Calculated properties

## Sr4Sn2SbP3 (space group Cm)
r²SCAN results
calculated VBM–CBM gap: 0.46 eV

## hexagonal TaSi₂, (112̄0) surface plane, film 3.2 angstroms in thickness
HSE06 results
calculated VBM–CBM gap: 0.00 eV
expt.: bulk TaSi2 (P6222): band gap = 0 eV (a metal, no gap)

## monoclinic FeTlSe₂ (space group C2/m, no. 12), (1 0 0) surface plane, film 15.4 angstroms in thickness
HSE06 results
remark: not the ground state; doubtful
calculated VBM–CBM gap: 0.00 eV
expt.: bulk FeTlSe2 (C2/m): band gap = 0.68 eV (electrical conductivity vs temperature)

## Sn₃Ni₂RhLa₃, (101̄0)-oriented film, slab thickness of about 13 Å, surface indexed in the ordered cell
SG4 results
calculated VBM–CBM gap: 0.00 eV

## monoclinic Mo₆WNb₃ (space group P2₁/m, no. 11)
HSE03 results
calculated VBM–CBM gap: 0.00 eV

## rhombohedral Ru₂Mo₄NbTi (space group R3̄m, no. 166), (112̄0) surface plane, film 8.8 angstroms in thickness
HISS results
calculated VBM–CBM gap: 0.00 eV

## tetragonal NiRuSrSi₂ (space group I4̄m2, no. 119)
HSE06 results
calculated VBM–CBM gap: 0.00 eV

## NbAsO5 (space group P4/n), (100) surface, 13.2 Å film
HSE06 results
calculated VBM–CBM gap: 4.16 eV

## monoclinic VCoO₄ (space group C2/m, no. 12), (0 0 1) surface plane, film 5.9 angstroms in thickness
HISS results
calculated VBM–CBM gap: 2.44 eV

## tetragonal Zn₂RuHf₃ (space group P4/mmm, no. 123), (1 1 0) surface plane, film 6.9 angstroms in thickness
HSE06 results
calculated VBM–CBM gap: 0.00 eV

## tetragonal ordered Ca₃Ga₀.₅Al₀.₅ (space group I4/mmm, no. 139), (1 0 0) surface plane, film 5.2 angstroms in thickness
HISS results
calculated VBM–CBM gap: 0.00 eV

## rhombohedral ZnCo₃ (space group R3̄m, no. 166), (112̄0) surface plane, film 3.8 angstroms in thickness
HISS results
calculated VBM–CBM gap: 0.00 eV

## monoclinic Al₄TeS₃Se₂ (space group Cm, no. 8)
HSE06 results
calculated VBM–CBM gap: 3.34 eV

## tetragonal AuTa₃ (space group P4/mmm, no. 123), (1 1 0) surface plane, film 7.1 angstroms in thickness
HSE06 results
calculated VBM–CBM gap: 0.00 eV
expt.: bulk AuTa3 (A15, Pm-3n): band gap = 0 eV (a metal, no gap)

## rhombohedral ZrSc₂N₂ (space group R3̄m, no. 166), (112̄0) surface plane, film 6.4 angstroms in thickness
HSE06 results
calculated VBM–CBM gap: 0.00 eV

## orthorhombic Ga₂PdHf (space group Pnma, no. 62)
HSE06 results
calculated VBM–CBM gap: 0.00 eV

## AgCsBr₂, (100)-oriented film, about 10 Å thick, with copper in place of the outermost silver
r²SCAN results
calculated VBM–CBM gap: 2.32 eV

## rhombohedral BaLi₄As₂ (space group R3̄m, no. 166)
PBEsol results
calculated VBM–CBM gap: 0.59 eV

## cubic AlCoVTi (space group F4̄3m, no. 216), (1 1 0) surface plane, film 10.5 angstroms in thickness
LDA results
calculated VBM–CBM gap: 0.00 eV

## orthorhombic PbClBr (space group Pnma, no. 62), (0 1 0) surface plane, film 9.1 angstroms in thickness
HISS results
calculated VBM–CBM gap: 4.49 eV

## Ta4Nb3VW4Mo4 (space group Amm2)
PBEsol results
calculated VBM–CBM gap: 0.00 eV

## Ru₂Mo, (0001)-oriented film, about 13 Å thick, with iron in place of the outermost ruthenium
PBEsol+DMFT results
calculated VBM–CBM gap: 0.00 eV

## CaGe2O5 (space group P-1)
evGW0@r2SCAN results
calculated VBM–CBM gap: 5.40 eV

## monoclinic Sn₂ZrSSe₅ (space group Cm, no. 8), isolated sheet, layer count 2
HSE06+D3 results
calculated VBM–CBM gap: 1.12 eV

## trigonal Y₃Sb₂Se (space group P3̄m1, no. 164), (112̄0) surface plane, film 6.4 angstroms in thickness
HISS+SOC results
calculated VBM–CBM gap: 0.00 eV

## rhombohedral Ga₂CaP₂O₇ (space group R32, no. 155)
DD-r2SCANH results
calculated VBM–CBM gap: 6.54 eV

## beta-Nb₂C (space group P3̄1m, no. 162), (112̄0) surface plane, film 5.4 angstroms in thickness
r²SCAN results
calculated VBM–CBM gap: 0.00 eV
expt.: bulk NbC0.5 (alloy, orthorhombic): band gap = 0 eV (a metal, no gap)

## triclinic ScSeS (space group P1̄, no. 2), (1 0 0) surface plane, film 11.2 angstroms in thickness
r²SCAN results
remark: doubtful: the k-mesh, or the interpolation on it, may be too coarse
calculated VBM–CBM gap: 0.64 eV

## monoclinic WMo₃Se₄S₄ (space group Cm, no. 8)
TASK results
calculated VBM–CBM gap: 1.16 eV

## TiZnGa (space group P-6m2)
HSEsol results
calculated VBM–CBM gap: 0.00 eV

## tetragonal AlAgNiTi₃ (space group I4/mmm, no. 139)
HSE06 results
calculated VBM–CBM gap: 0.00 eV

## monoclinic Sn₂S₃ (space group P2₁/m, no. 11)
HSE06 results
calculated VBM–CBM gap: 0.95 eV
expt.: Sn2S3 (Pnma): band gap = 1.1 eV (single crystal, XPS and inverse photoemission)